- α-O₅V₂, under biaxial strain of -1.5% in the (100) plane: DFT-PBEsol (remark: without LO-TO splitting) highest phonon wavenumber at q = 0 (without LO–TO splitting) 1029 cm-1; vs expt.: unstrained O5V2 (layered O5V2 (PDF 41-1426), Pmmn): highest zone-centre phonon 996 cm⁻¹ (powder, operando Raman spectroscopy)
- ordered Ga₀.₈Al₀.₂As [R3m]: DFT-r2SCAN (remark: without LO-TO splitting) highest phonon wavenumber at q = 0 (without LO–TO splitting) 376 cm-1
- CsLaSTe [R3m]: DFT-r2SCAN (remark: without LO-TO splitting) highest phonon wavenumber at q = 0 (without LO–TO splitting) 201 cm-1
- rock-salt InN [Fm-3m]: GFN1-xTB (tight binding) (remark: without LO-TO splitting) highest phonon wavenumber at q = 0 (without LO–TO splitting) 257 cm-1; vs expt.: InN (F-43m): highest zone-centre phonon 457 cm⁻¹ (film, Raman scattering)
- TaMo5 [Cmmm], at 5 GPa: EAM (force field) (remark: without LO-TO splitting) highest phonon wavenumber at q = 0 (without LO–TO splitting) 281 cm-1
- Al6P3As2Sb [P3m1]: DFT-r2SCAN (remark: without LO-TO splitting) highest phonon wavenumber at q = 0 (without LO–TO splitting) 462 cm-1
- Hf₂Se₄Te₂V [P3m1], cell parameters taken from Hf₂SnSe₄Te₂: rVV10 (remark: without LO-TO splitting) highest phonon wavenumber at q = 0 (without LO–TO splitting) 208 cm-1
- Bi₂O₁₁Ti₄ [C2/m], +1% [010] uniaxial strain, lateral dimensions fixed: DFT-r2SCAN (remark: without LO-TO splitting) highest phonon wavenumber at q = 0 (without LO–TO splitting) 890 cm-1
- Cr3Si-type PtTi₃: rVV10 (remark: without LO-TO splitting) highest phonon wavenumber at q = 0 (without LO–TO splitting) 312 cm-1
- AsCa₂La₄NSn₂ [I4/mmm]: HISS (remark: without LO-TO splitting) highest phonon wavenumber at q = 0 (without LO–TO splitting) 377 cm-1
- AlCaIr₂Ta [I4̄m2]: PET-OMat-S (machine-learned potential) (remark: without LO-TO splitting) highest phonon wavenumber at q = 0 (without LO–TO splitting) 315 cm-1
- Co₂FeMnN [P4/mmm]: PET-OMat-S (machine-learned potential) (remark: without LO-TO splitting) highest phonon wavenumber at q = 0 (without LO–TO splitting) 591 cm-1
- GeS₂ [Pna2₁], cell parameters taken from SiS₂: DFT-PBEsol (remark: without LO-TO splitting) highest phonon wavenumber at q = 0 (without LO–TO splitting) 415 cm-1
- Al₄GeHfO₁₀ [Amm2]: SevenNet-0+D3(BJ) (machine-learned potential) (remark: without LO-TO splitting) highest phonon wavenumber at q = 0 (without LO–TO splitting) 871 cm-1
- h-BN [P63/mmc], -0.5% uniaxial strain along [11-20]: GFN1-xTB (tight binding) (remark: without LO-TO splitting) highest phonon wavenumber at q = 0 (without LO–TO splitting) 1269 cm-1; vs expt.: unstrained BN (hexagonal, AA' stacking, P63/mmc): highest zone-centre phonon 1366 cm⁻¹ (Raman spectroscopy)
- NiSn₂ [R3̄m], cell parameters taken from AuSn₂: DFT-PBEsol (remark: without LO-TO splitting) highest phonon wavenumber at q = 0 (without LO–TO splitting) 93 cm-1